DFT results

Formula	Symmetry	Case	Method	V/N [Å³/atom]	experiment
cubic HfH2	-	-	PET-OMat-S (machine-learned potential)	8.8	HfH2 (I4/mmm): volume = 8.79 Å³/atom (diffraction)
Ga2NP	P-4m2	-	PBEsol	15.4	-
In2Al5	R-3m	+2.4% uniaxial strain along [11-20]	PET-OMAD-S (machine-learned potential)	19.1	-
InGa4AlP6	R3	+1% biaxial strain in the (0001) plane	PBEsol	21.3	-
Sn2CGe	P3m1	-	optB86b-vdW	21.7	-
ScGa3O6	P-3m1	-	MACE-MPA-0 (machine-learned potential)	11.0	-
SnCdSe2	P4/mmm	-	PET-OMAD-S (machine-learned potential)	24.1	-
rock-salt YAs	Fm-3m	-2.25% uniaxial strain along [001]	CHGNet 0.3.0 (machine-learned potential)	24.5	unstrained YAs (Fm-3m): volume = 24.21 Å³/atom (diffraction)